1. calcite-type TiBO<sub>3</sub>: r²SCAN+rVV10 average volume per atom 9 Å^3/atom; vs observed: volume 9.42 Å³/atom (diffraction)